First-principles data

| Compound | Symmetry | Method | Remark | Isotropic shear modulus [GPa] | Isotropic Young's modulus [GPa] | Isotropic Poisson's ratio | Elastic constant C11 [GPa] | Elastic constant C12 [GPa] | Elastic constant C13 [GPa] | observed |
|---|---|---|---|---|---|---|---|---|---|---|
| LiCrGe2O6 | P21/c | rev-vdW-DF2 | - | 57.3 | 146 | 0.271 | 191 | 83.4 | 70.7 | - |
| L12 Rh3Zr | - | PBE+D3 | - | 125 | 318 | 0.271 | 347 | 174 | 174 | - |
| CsCl-type AlFe | - | r2SCAN+rVV10 | - | 62.8 | 159 | 0.261 | 116 | 96.2 | 88.1 | Young's modulus 261 GPa (B2) |
| beta-HPd | - | AM05 | - | 49.8 | 138 | 0.387 | 246 | 182 | 182 | - |
| C2SiTi3 MAX phase | - | PBE+D3 | - | 153 | 365 | 0.195 | 388 | 93.5 | 112 | shear modulus 133 GPa, Young's modulus 343 GPa (300 K, resonant ultrasound spectroscopy), Poisson's ratio 0.192 |
| Bi2Ge3O9 | P6_3/m | r2SCAN+rVV10 | - | 36.5 | 90.7 | 0.242 | 121 | 22.9 | 38.2 | - |
| CGeTi2 MAX phase | P6_3/mmc | HSE06+D3 | - | 138 | 334 | 0.213 | 356 | 96.9 | 120 | - |
| tephroite (Mn2O4Si) | - | rVV10 | - | 33.9 | 88.5 | 0.306 | 170 | 72.2 | 36.6 | shear modulus 54.6 GPa (ultrasonic resonance), Poisson's ratio 0.315 (300 K, isotropic aggregate average, from elastic constants) |
| Fe3P | I-4 | r2SCAN+D3 | - | 76.8 | 202 | 0.312 | 243 | 176 | 118 | - |
| rock-salt OSr | - | revPBE | - | 51.9 | 128 | 0.227 | 144 | 45.0 | 45.0 | shear modulus 58.7 GPa, Young's modulus 143 GPa (cubic, polycrystal, 293 K, isotropic average from single-crystal data), Poisson's ratio 0.235 (isotropic average of measured elastic constants), C11 173 GPa (NaCl type, single crystal, 298 K, adiabatic), C12 43.5 GPa (rock salt, single crystal) |
| Hf2SnC MAX phase | P63/mmc | HSE06+D3 | - | 108 | 266 | 0.229 | 295 | 72.9 | 113 | Young's modulus 237 GPa |
| Cl5KPb2 | P2_1/c | SCAN | it relaxed far from the starting structure | 12.5 | 32.0 | 0.285 | 48.8 | 19.9 | 21.0 | shear modulus 11 GPa (monoclinic, G44 component), Young's modulus 29.9 GPa (E1, approximate) |
| jadarite B3HLiNaO8Si | - | PBE+D3 | - | 36.3 | 91.2 | 0.256 | 127 | 35.8 | 16.4 | - |
| wolframite-type MnO4W | - | r2SCAN+U | - | 54.6 | 145 | 0.327 | 207 | 97.7 | 110 | - |
| pyrite-type PtSb2 | Pa-3 | AM05 | - | 63.0 | 161 | 0.277 | 239 | 61.2 | 61.2 | C11 260 GPa (pyrite, single crystal, 298 K, ultrasonic pulse-echo), C12 68 GPa (pyrite, single crystal, 298 K, ultrasonic pulse-echo) |
| TiP-type CMo | - | vdW-DF2 | - | 102 | 272 | 0.338 | 431 | 134 | 256 | CMo (phase not stated): Poisson's ratio 0.2038 (298 K, sample density 7.60 g/cm3, not fully dense) |
| K2SO4 | Pnma | PBE0 | - | 14.0 | 36.2 | 0.290 | 51.9 | 19.2 | 17.9 | shear modulus 17.4 GPa, Young's modulus 44.1 GPa, Poisson's ratio 0.27 |
| chalcopyrite CdP2Si | - | HSE06+D3 | - | 43.7 | 113 | 0.295 | 137 | 67.6 | 75.0 | - |
| wulfenite (MoO4Pb) | - | DFT-PBE | - | 22.7 | 60.9 | 0.344 | 98.0 | 58.6 | 48.1 | shear modulus 24.5 GPa (wulfenite, single crystal, 298 K, isotropic average), Young's modulus 66 GPa, Poisson's ratio 0.342 (298 K, Hill average from single-crystal elastic constants, ultrasonic pulse), C11 108 GPa (experiment of Gabrielyan 1975), C12 68.3 GPa (single crystal), C13 50.7 GPa (single crystal, 293 K) |
| InSb-I | - | hybrid DFT (HSE06) | - | 23.6 | 60.1 | 0.271 | 65.1 | 33.1 | 33.1 | shear modulus 22.1 GPa (isotropic average of measured elastic constants), Young's modulus 61.9 GPa (zincblende, isotropic polycrystal average), Poisson's ratio 0.27 (sphalerite), C11 66.7 GPa (300 K), C12 36.7 GPa (zincblende, 298 K) |
| CInZr2 MAX phase | - | hybrid DFT (HSE06) | - | 93.8 | 227 | 0.208 | 277 | 66.0 | 60.1 | - |
| 211 MAX phase AlCNb2 | - | MS2 | - | 123 | 302 | 0.229 | 330 | 98.5 | 125 | shear modulus 117 GPa (polycrystal, ultrasonic speeds of sound), Young's modulus 286 GPa, Poisson's ratio 0.21 |
| ScAlO3 perovskite | Pnma | rev-vdW-DF2 | - | 123 | 310 | 0.259 | 436 | 150 | 133 | shear modulus 140 GPa (perovskite, isotropic aggregate) |
| strontianite (CO3Sr) | Pnma | PBE0 | - | 31.5 | 80.7 | 0.280 | 75.2 | 31.3 | 40.5 | shear modulus 31 GPa (Brillouin scattering) |